Task: estimate the r2SCAN, at 300 K with vibrations result for rock-salt SrO in Fm-3m.
Answer: phonon-corrected volume V at 300 K from the r2SCAN meta-GGA 17.41 Å³ per atom
Measurements on it find a volume of 17.19 Å³/atom (298 K, diffraction).